Na2GeMoN4 (I-4, No. 82) (+1.6% [001] uniaxial strain) was studied in PET-OMat-S+D3(BJ) (machine-learned potential), where its cell volume per atom equals 14.1 Å³ per atom.

Within DFT (r2SCAN), Ba3In4O9 (R-3, No. 148) is found to have a cell volume per atom of 15.4 Å³ per atom.

HfFe5 (F-43m, No. 216) (under 7.5 GPa pressure) was studied in optPBE-vdW, where its cell volume per atom equals 12.6 Å³ per atom.

ScBi3Se4Te2 (Cm, No. 8) was studied in r²SCAN+D3(BJ), where its cell volume per atom equals 30.0 Å³ per atom.

Cs3Rb2LiSb2 (R-3m, No. 166) was studied in SevenNet-0+D3(BJ) (machine-learned potential), where its cell volume per atom equals 44.2 Å³ per atom.

YCuTe2 (P3m1, No. 156) was studied in DFT (LDA), where its cell volume per atom equals 26.5 Å³ per atom.

Within r²SCAN+rVV10, Y2Zn2AsSbO2 (P4mm, No. 99) is found to have a cell volume per atom of 18.1 Å³ per atom.

Within hybrid DFT (HSE06), TaZr2Mn (Immm, No. 71) is found to have a cell volume per atom of 18.2 Å³ per atom.

Within DFT-PBEsol, Y2GeC (R-3m, No. 166) is found to have a cell volume per atom of 20.1 Å³ per atom.

Within DFT (LDA), Sr2AuSb (P4/mmm, No. 123) is found to have a cell volume per atom of 28.1 Å³ per atom.

Within DFT-PBEsol, Mg2ZnN2 (I4/mmm, No. 139) is found to have a cell volume per atom of 11.8 Å³ per atom.

Ir2MgGa (Fm-3m) was studied in rSCAN, where its cell volume per atom equals 14.1 Å³ per atom.

Within DFT-PBEsol, Zr2AgAuZn2 (Amm2) is found to have a cell volume per atom of 17.2 Å³ per atom.

Sc4SiSe3 (I4/mmm, No. 139) (+1% [100] uniaxial strain) was studied in hybrid DFT (HSE06), where its cell volume per atom equals 20.4 Å³ per atom.

In2Al2AsP3 (P3m1, No. 156) was studied in hybrid DFT (HSE06), where its cell volume per atom equals 23.6 Å³ per atom.

tetragonal YC2 (I4/mmm) was studied in DFT (r2SCAN), where its cell volume per atom equals 13.9 Å³ per atom. When it is measured, the volume is 13.95 Å³/atom (diffraction).

Within SevenNet-0 (machine-learned potential), Ba3Sr4O7 (Immm, No. 71) (-3.6% [001] uniaxial strain) is found to have a cell volume per atom of 19.3 Å³ per atom.

Within HSE06+D3(BJ), InGa5Se5S (Cm) (at 1 GPa) is found to have a cell volume per atom of 23.2 Å³ per atom.

InAlN2 (R-3m, No. 166) was studied in DFT (LDA), where its cell volume per atom equals 10.3 Å³ per atom.

Within MACE-MPA-0 (machine-learned potential), Al3BN2P2 (P-4m2, No. 115) is found to have a cell volume per atom of 13.1 Å³ per atom.

CsVCl6 (R-3, No. 148) was studied in BEEF-vdW, where its cell volume per atom equals 31.1 Å³ per atom.

CaAuGa6 (P4/mmm, No. 123) was studied in DFT (r2SCAN), where its cell volume per atom equals 19.6 Å³ per atom.

Within r²SCAN-L, NbIr3 (Pm-3m) is found to have a cell volume per atom of 15.1 Å³ per atom. In the lab, it shows a volume of 14.72 Å³/atom (diffraction).

Ba2Ag2SO3 (Fmmm, No. 69) was studied in DFT (r2SCAN), where its cell volume per atom equals 19.3 Å³ per atom.

Within hybrid DFT (HSE06), La2CuAuZn4Ge2 (Amm2, No. 38) is found to have a cell volume per atom of 19.8 Å³ per atom.

Within SevenNet-l3i5 (machine-learned potential), VHfCN (I41md, No. 109) is found to have a cell volume per atom of 10.7 Å³ per atom.

In3Al2As5 (R3m, No. 160) (+3% [0001] uniaxial strain) was studied in DFT-PBEsol, where its cell volume per atom equals 26.4 Å³ per atom.

TlInPBi (Cc) was studied in B3LYP, where its cell volume per atom equals 34.3 Å³ per atom.

Sc2In2S (R-3m, No. 166) (-0.5% [11-20] uniaxial strain) was studied in DFT (r2SCAN), where its cell volume per atom equals 22.5 Å³ per atom.

Ba2ZrSnO6 (Fm-3m, No. 225) was studied in PET-MAD-S 1.6+D3(BJ) (machine-learned potential), where its cell volume per atom equals 14.3 Å³ per atom.

Within PET-MAD-S 1.6 (machine-learned potential), CuGe2Bi3 (Imm2, No. 44) is found to have a cell volume per atom of 31.2 Å³ per atom.

Within WC, BeO (F-43m) (at 8 GPa) is found to have a cell volume per atom of 6.6 Å³ per atom. When BeO (P63mc) at ambient pressure is measured, the volume is 6.90 Å³/atom (diffraction).